First-principles data

MnPt in P4/mmm / r2SCAN+D3 / spin contribution to the Mn magnetic moment: 4.01 μB [experiment: ordered moment = 4.3 μB (tetragonal, for Mn, 290 K)]
SrMn2As2 in P-3m1 / r2SCAN0 / spin contribution to the Mn magnetic moment: 4.43 μB [experiment: ordered moment = 3.6 μB (trigonal CaAl2Si2-type, for Mn, neutron diffraction)]
tetragonal dimanganese antimonide in P4/nmm / LAK / spin contribution to the Mn magnetic moment: 4.37 μB [experiment: ordered moment = 3.87 μB (Cu2Sb type, for Mn, M(II) site)]
hexagonal Mn5Si3 / HSE06+D3 / spin contribution to the Mn magnetic moment: 3.54 μB [experiment: ordered moment = 2.3 μB (for Mn, the largest of the sites' moments)]
α-MnS in Fm-3m / revPBE / spin contribution to the Mn magnetic moment: 4.17 μB [experiment: ordered moment = 4.54 μB (powder, for Mn, 4.2 K, neutron diffraction)]
h-YMO in P6_3cm / r2SCAN+rVV10 / spin contribution to the Mn magnetic moment: 3.16 μB [experiment: ordered moment = 3.3 μB (for Mn, 10 K, neutron powder diffraction)]
orthorhombic sodium trifluoromanganate (NaMnF3) in Pnma / rev-vdW-DF2 / spin contribution to the Mn magnetic moment: 4.13 μB
monoclinic manganese tetraboride (MnB4) in P2_1/c / BLYP / spin contribution to the Mn magnetic moment: 0.00 μB
La4Cu6MnS10 in P-1 / B3LYP / spin contribution to the Mn magnetic moment: 4.43 μB
monoclinic Mn3Sm2Sb4S12 in C2/m, based on the r2SCAN crystal structure / r2SCAN with its own U and V (remark: 4f moments left out) / spin contribution to the Mn magnetic moment: 4.45 μB
full-Heusler MnRu2Si / MS2 / spin contribution to the Mn magnetic moment: 2.97 μB
Cs2KMnF6 in Fm-3m / optB88-vdW / spin contribution to the Mn magnetic moment: 3.17 μB
cubic V2MnO4 in Fd-3m / PBE / spin contribution to the Mn magnetic moment: 3.70 μB / spin contribution to the V magnetic moment: 1.39 μB [experiment: ordered moment = 4.2 μB (for Mn, roughly, at 5 K, by neutron diffraction, on a powder), ordered moment = 1.3 μB (for V, roughly, at 5 K, by neutron diffraction, on a powder)]
Pb2MnO4 in P-421c / HSE06 / spin contribution to the Mn magnetic moment: 2.59 μB
hexagonal MnPtGa in P63/mmc / r2SCANh / spin contribution to the Mn magnetic moment: 4.23 μB
hexagonal Mn3Ge / RPBE / spin contribution to the Mn magnetic moment: 2.06 μB [experiment: ordered moment = 2.2 μB (for Mn, give or take 0.1, at 10 K, by polarised neutron diffraction, on a single crystal)]
trigonal ZnMn2As2 in P-3m1 / PBE0 / spin contribution to the Mn magnetic moment: 4.25 μB
half-Heusler SnPtMn / r2SCAN+rVV10 / spin contribution to the Mn magnetic moment: 4.05 μB [experiment: ordered moment = 3.52 μB (cubic half-Heusler, for Mn, 2 K, powder neutron diffraction)]
hetaerolite (zinc manganese oxide) / PBEsol / spin contribution to the Mn magnetic moment: 3.03 μB
rock-salt MnO in Fm-3m / PBEsol / spin contribution to the Mn magnetic moment: 3.96 μB [experiment: ordered moment = 4.79 μB (for Mn)]
cubic potassium manganese trifluoride / vdW-DF-cx / spin contribution to the Mn magnetic moment: 4.11 μB [experiment: ordered moment = 5.1 μB (perovskite, for Mn, neutron diffraction)]
orthorhombic dimanganese trioxide (Mn2O3) in Pbca / revTPSS / spin contribution to the Mn magnetic moment: 3.28 μB [experiment: ordered moment = 4.2 μB (for Mn, 2 K, neutron powder diffraction)]